Computed values

| Formula | Symmetry | experimental value | Functional | Average volume per atom [Å3/atom] |
|---|---|---|---|---|
| TiO2 (anatase) | - | volume = 11.37 Å³/atom (298 K, diffraction) | PBE | 11.7 |
| Zr3Ni7B2 | R-3m | - | r2SCAN | 12.1 |